Computed values

[HSE] MnHfF₆ in R3̄: volume = 17.5 Å³ per atom
[HSEsol] ScNb₂B₆ in P6/mmm: volume = 9.1 Å³ per atom
[PBEsol+D3] Ag₂GaBTe₄ in I4̄: volume = 26.5 Å³ per atom
[r2SCAN+SOC] BaSrPd₂Zn₂ in P3̄m1: volume = 25.2 Å³ per atom
[r2SCAN+rVV10] CuNi₂InSb in P3m1: volume = 15.6 Å³ per atom
[HSE] Li2ClBr in P-4m2: volume = 22.8 Å³ per atom
[BEEF-vdW] ScTiSnN in P-6m2: volume = 15.8 Å³ per atom
[r2SCAN+rVV10] CaCo₂BP in I4mm: volume = 13.3 Å³ per atom
[GFN1-xTB (tight binding)] In₂GaAl₂P₅ in R3m: volume = 23.5 Å³ per atom
[mBEEF] CsClF₆ in R3̄m: volume = 17.9 Å³ per atom
[r²SCAN] Sr₃Al₂MoO₉ in P3̄m1: volume = 11.3 Å³ per atom
[BEEF-vdW] La₃CuN₃ in P4/mmm: volume = 18.1 Å³ per atom
[TM] MoRh in Cmmm: volume = 14.7 Å³ per atom
[r²SCAN] Ti4ZnInO2 in P-6m2, -1.2% biaxial strain in the (10-10) plane: volume = 13.4 Å³ per atom
[r2SCAN+D3(BJ)] akimotoite (MgSiO₃) in R3̄: volume = 8.7 Å³ per atom; vs experiment: volume = 8.75 Å³/atom (diffraction)
[HSE] MgZnSn2O6 in R3: volume = 11.3 Å³ per atom